Computed values

According to LDA, TaS2 (R-3m, no. 166) has an atomic volume of 18.5 Å^3/atom. In the lab, TaS2 (Fmm2) shows a volume of 35.06 Å³/atom (diffraction). At the HSE06+D3(BJ)-ATM level, gamma-InSe (R3m, no. 160) (+1.6% uniaxial strain along [11-20], other dimensions held) shows a calculated E_g (direct) of 0.879 eV. As measured, unstrained InSe (rhombohedral, R3m) has a smallest direct gap of 1.35 eV. At the r2SCAN level, Li4Ni3WO8 (R-3m) shows a highest spin moment of any atom of 1.630 Bohr magnetons. At the r2SCAN+D3(BJ) level, alpha-Si3N4 shows a calculated E_g (direct) of 5.366 eV. In the lab, it shows an optical gap of 5.6 eV (powder, diffuse reflectance edge). According to PET-OMat-S (machine-learned potential), NiPd (R-3m) has an atomic volume of 13.2 Å^3/atom. At the PBEsol level, HfZrO4 (P21) (-1.5% biaxial strain in the (010) plane) shows a longest center-to-vertex distance in the Zr coordination polyhedron of 2.226 Å and an ε_⊥ (normal to the (010) plane) of 1.039 %. According to PBE, VW (Cmmm, no. 65) has a unit-cell edge length a of 3.100 Å, a length of lattice vector b of 4.447 Å, a c of 4.307 Å, a calculated density of 13.13 g/cm3 and an average distance from each atom to its closest neighbor of 2.653 Å. According to r2SCAN, HfZr3N4 (C2/m, no. 12) (+1.6% uniaxial strain along [010]) has a unit-cell edge length a of 10.66 Å, a length of lattice vector b of 3.280 Å, a c of 5.580 Å, a calculated density of 8.780 g/cm3, an average distance from each atom to its closest neighbor of 2.261 Å and a minimum first-shell coordination distance d_min of Zr of 2.290 Å. At the RPBE level, CuInTe2 (R3m, no. 160) shows a near-Fermi-level density of states (DOS, window half-width ≈ 0.2 eV) of 0.118 states/eV per atom. At the PBEsol level, corundum-type Mg4Ta2O9 shows an effective mass of electrons of 1.11 m_0. At the PBEsol0 level, Sc2Ge2Te5 (P-3m1, no. 164) (+1% uniaxial strain along [1-100]) shows a calculated E_g (direct) of 1.657 eV. At the PBE level, Sc2AgTiN4 (P-6m2, no. 187) shows a near-Fermi-level density of states (DOS, window half-width ≈ 0.2 eV) of 0.192 states/eV per atom. At the r2SCAN level, HfCrN2 (P3m1, no. 156) (remark: not the ground state) shows a net spin moment of 0.67 μB per atom. According to PBE0@PBE, Sn2GeSeTe2 (P3m1, no. 156) has a calculated bandgap of 1.12 eV. According to PBE, HfSiO4 (F-43m, no. 216) (+2% biaxial strain in the (001) plane) has a calculated density of 3.182 g/cm3, an average distance from each atom to its closest neighbor of 1.689 Å, a minimum first-shell coordination distance d_min of Hf of 1.943 Å, a longest center-to-vertex distance in the Hf coordination polyhedron of 1.943 Å and an ε_⊥ (normal to the (001) plane) of -3.119 %. As measured, unstrained HfSiO4 (hafnon, zircon type, I41/amd) has a density of 7 g/cm³. According to GFN1-xTB (tight binding), ZrSi3C4 (P3m1, no. 156) (remark: doubtful) has a harmonic average of the effective mass of holes over crystal directions of 1.652 m_0. At the GFN1-xTB (tight binding) level, zinc blende InAs (F-43m, no. 216) (-1.5% biaxial strain in the (001) plane) shows an E(ε) − E(0) of 1.718 meV atom⁻¹ and a mean in-plane stress (negative in compression) of -0.675 GPa. At the LDA level, ZnAl2SnO6 (P-3m1) (+2% biaxial strain in the (0001) plane, other dimensions held) shows a calculated bandgap of 0.00 eV. According to r2SCAN, Hf3Si3N8 (C2, no. 5) (at 20 GPa) has a longest center-to-vertex distance in the N coordination polyhedron of 1.807 Å and a dilatation ΔV/V of -9.081 %. According to PBE, Ni2Al5 (R-3m, no. 166) (+1.6% biaxial strain in the (0001) plane, other dimensions held) has a calculated bandgap of 0.00 eV. At the PBE level, CdZnSeTe (R3m, no. 160) (+2.4% biaxial strain in the (10-10) plane, other dimensions held) shows a lowest zone-center optical phonon frequency (negative if imaginary) of -106.1 1/cm. According to r2SCAN, CaCdGe (P-62m, no. 189) (remark: doubtful) has a near-Fermi-level density of states (DOS, window half-width ≈ 0.2 eV) of 0.052 states/eV per atom. At the PBE level, Sn3GeSi2N8 (Pm, no. 6) (+0.75% biaxial strain in the (001) plane) shows an E(ε) − E(0) of 0.884 meV atom⁻¹ and a mean in-plane stress (negative in compression) of 1.494 GPa. At the LDA level, Cs4HfSnCl12 (R-3m, no. 166) (+3% biaxial strain in the (10-10) plane) shows an atomic volume of 28.5 Å^3/atom. At the PBE level, TiTaNbCo9 (Amm2, no. 38) (-4.5% uniaxial strain along [001], other dimensions held) shows a calculated bandgap of 0.00 eV. According to PBE+D3(BJ), W4S5Se3 (Pm, no. 6) has an atomic volume of 18.3 Å^3/atom. According to PBE, TaOTe (Pmn2_1, no. 31) (at 5 GPa) has a near-Fermi-level density of states (DOS, window half-width ≈ 0.2 eV) of 0.585 states/eV per atom. According to HSE06@PBE, Cs2ClBr (C2/m) (+1.6% biaxial strain in the (001) plane) has a calculated E_g (direct) of 5.509 eV. According to LDA, TiPtRu2Si4 (Pm) (at 10 GPa) has an atomic volume of 13.3 Å^3/atom. According to PBEsol, wurtzite AlN (-0.5% biaxial strain in the (10-10) plane) has an effective mass of electrons of 0.29 m_0. At the GW (G₀W₀@PBEsol) level, ScAlN2 (P3m1, no. 156) (at 10 GPa) shows a calculated E_g (direct) of 3.179 eV. According to LDA, cubic VN has a near-Fermi-level density of states (DOS, window half-width ≈ 0.2 eV) of 0.788 states/eV per atom, an average v_F of 4.538 10⁵ m/s, an isotropic shear modulus μ (Hill approximation) of 180.5 GPa, a Young's modulus (Voigt–Reuss–Hill average) of 462.9 GPa, an elastic stiffness coefficient c11 of 726.7 GPa and an elastic stiffness coefficient c12 of 168.3 GPa. Experiment gives it a shear modulus of 142 GPa (NaCl type) and a Young's modulus of 357 GPa (NaCl type). Experiment gives VN (cubic, Fm-3m) a C11 of 537 GPa (epitaxial single-crystal film on MgO(001), 2.6 um thick, SAW velocity directional variation) and a C12 of 121 GPa (epitaxial single-crystal film on MgO(001), 1.2 um thick, SAW velocity directional variation).